At the DFT (r2SCAN) level, KNpAs2O8 (No. 12) shows a volume per atom of 17.4 Å^3/atom.
At the DFT (r2SCAN) level, Pd9VZr2 (No. 123) shows a volume per atom of 15.6 Å^3/atom.
According to DFT (r2SCAN), W2La3N6 (No. 139) has a volume per atom of 14.6 Å^3/atom.
According to DFT (r2SCAN), Fe6MgGe6 (No. 71) has a volume per atom of 13.9 Å^3/atom. Experimentally, Fe6MgGe6 (P6/mmm) has a volume of 13.76 Å³/atom (diffraction).
At the DFT (r2SCAN) level, CsAgTc2O8 (C2/m) shows a volume per atom of 17.7 Å^3/atom.
At the DFT (r2SCAN) level, LaCoAl6 (P4/mmm) shows a volume per atom of 18.5 Å^3/atom.
According to DFT (r2SCAN), PtIr2Rh2 (No. 164) has a volume per atom of 14.2 Å^3/atom.
According to DFT (r2SCAN), Ru2CdO6 (No. 162) has a volume per atom of 12.1 Å^3/atom.
At the r2SCAN+rVV10 level, WO2Cl2 (No. 26) shows a volume per atom of 23.5 Å^3/atom.
According to DFT (r2SCAN), Au2La2Ca (No. 127) has a volume per atom of 29.0 Å^3/atom.
According to DFT (r2SCAN), Sn7Sc3 (No. 65) has a volume per atom of 23.9 Å^3/atom.
At the r2SCAN+rVV10 level, LiMnP2S6 (C2) shows a volume per atom of 19.9 Å^3/atom.
According to DFT (r2SCAN), Mg6LaSi2 (No. 123) has a volume per atom of 22.0 Å^3/atom.
According to r2SCAN+U, MgCu7Y8O20 (No. 1) has a volume per atom of 13.1 Å^3/atom.
According to DFT (r2SCAN), NiZrGe (No. 62) has a volume per atom of 15.5 Å^3/atom.
At the DFT (r2SCAN) level, Ga3Pt4MgBa2 (No. 115) shows a volume per atom of 21.3 Å^3/atom.
According to DFT (r2SCAN), Sn2Ni2NbY (No. 31) has a volume per atom of 19.4 Å^3/atom.
At the r2SCAN+U+rVV10 level, VPuNaCl6 (No. 163) shows a volume per atom of 25.5 Å^3/atom.
According to DFT (r2SCAN), ZnPt2RhSc4 (No. 166) has a volume per atom of 17.6 Å^3/atom.
At the DFT (r2SCAN) level, SnAu14Ag (No. 123) shows a volume per atom of 17.8 Å^3/atom.
At the DFT (r2SCAN) level, Ba9Ge3N2 (No. 164) shows a volume per atom of 34.0 Å^3/atom.
According to DFT (r2SCAN), ordered SrMg2Sn1.5Ge0.5 (No. 115) has a volume per atom of 26.9 Å^3/atom.
According to DFT (r2SCAN), Ag2Cs3F7 (No. 139) has a volume per atom of 19.2 Å^3/atom.
According to DFT (r2SCAN), CsPo2O6 (Fd-3m) has a volume per atom of 18.1 Å^3/atom.
According to DFT (r2SCAN), W9C4 (No. 155) has a volume per atom of 12.8 Å^3/atom.
At the r2SCAN+rVV10 level, C30H22N8O2 (No. 2) shows a volume per atom of 9.5 Å^3/atom.
According to DFT (r2SCAN), Y4PdS3 (Cmmm) has a volume per atom of 22.0 Å^3/atom.
According to r2SCAN+U, Cr2InFeO8 (No. 12) has a volume per atom of 12.7 Å^3/atom.
At the r2SCAN+rVV10 level, rock-salt BiY (No. 225) shows a volume per atom of 31.1 Å^3/atom.
At the DFT (r2SCAN) level, Sn2RuSc6 (No. 189) shows a volume per atom of 22.5 Å^3/atom.
According to DFT (r2SCAN), MgNaP (No. 129) has a volume per atom of 21.3 Å^3/atom.
According to DFT (r2SCAN), Bi2Ni2Pr (No. 129) has a volume per atom of 21.8 Å^3/atom.